Simulation summary

At the MACE-MPA-0 (machine-learned potential) level, tetragonal Ru1 Ta1 Ti1 W1 (P4mm, no. 99) shows an enthalpy of formation of -0.36 eV per atom.
According to DFT-PBEsol, AcInSe2 (R-3m) has a cell volume per atom of 32.5 A^3/atom.
Measurements on SrO (Fm-3m) find a highest zone-centre phonon of 224.2 cm⁻¹ (TO mode). At the vdW-DF2 level, zinc-blende SrO (F-43m) (remark: without LO-TO splitting) shows a maximum zone-center phonon frequency (no LO-TO splitting) of 315 cm⁻¹.
According to DFT-HSE06, Mg2Hg4SeS5 (Cm) has a cell volume per atom of 25.4 A^3/atom.
According to DFT-PBEsol, orthorhombic Al2 Nb1 Ti2 (Amm2, no. 38) (in the unit cell of Ti<sub>2</sub>VAl<sub>2</sub>) has a density of states within about 0.2 eV of the Fermi energy of 0.832 states/eV per atom, a direction-averaged Drude plasma frequency of 3.202 eV and a ρ × λ (directional average) of 14.43 10⁻¹⁶ Ω m².
According to PET-OMAD-S (machine-learned potential), tetragonal Al1 Cu1 Mg2 Se4 (I-42m, no. 121) (remark: without LO-TO splitting) has a maximum zone-center phonon frequency (no LO-TO splitting) of 341 cm⁻¹.
According to r²SCAN+D3(BJ), Pt3TeS2Se3 (Cm) (-3% uniaxial strain along [010], other dimensions held) (remark: without LO-TO splitting) has a maximum zone-center phonon frequency (no LO-TO splitting) of 327 cm⁻¹.
According to DFT-r2SCAN, trigonal Al2 B1 P3 (P3m1, no. 156) has a cell volume per atom of 17.6 A^3/atom.